First-principles data

When ordered Nb0.5Ta0.5C in P4/mmm, tetragonal is calculated with PBEsol, the ΔEf is -0.65 eV per atom.

We ran PBE on SrPbTi2O6 in I-42m and found that its ΔEf is -2.70 eV per atom.

We ran rev-vdW-DF2 on AlB2N3 in C2/m, monoclinic and found that its ΔEf is -1.03 eV per atom.

We ran PBE on Sn2CuAg in Pnnm, orthorhombic and found that its ΔEf is 0.03 eV per atom.

We ran PBE on lead zirconate titanate 50/50 in P4/mmm, tetragonal and found that its ΔEf is -2.35 eV per atom.

When ordered Sc0.25Al0.75N in P3m1, trigonal is calculated with PBEsol, the ΔEf is -1.51 eV per atom.

We ran PET-MAD-S 1.6+D3(BJ) (machine-learned potential) on AlGa4AsPSb3 in Cm, monoclinic and found that its ΔEf is -0.30 eV per atom.

When NiMg2 in Fm-3m, cubic is calculated with MACE-MPA-0 (machine-learned potential), the ΔEf is 0.04 eV per atom. In experiments on NiMg2 (P6222), the formation enthalpy is -39.57 kJ/mol (calorimetry).

We ran PBEsol on Ba3RhMn2O9 in R3m and found that its ΔEf is -2.16 eV per atom.

When ordered Si0.5Sn0.5 in P6_3mc, hexagonal is calculated with LDA, the ΔEf is 0.16 eV per atom.

We ran r2SCAN on Hf2CaBaO6 in P4/mmm, tetragonal (remark: doubtful: it includes the strain energy of another functional's geometry) and found that its ΔEf is -3.65 eV per atom.

We ran RPBE on PdCo3 in P-6m2, hexagonal (remark: doubtful: it includes the strain energy of another functional's geometry) and found that its ΔEf is 0.08 eV per atom.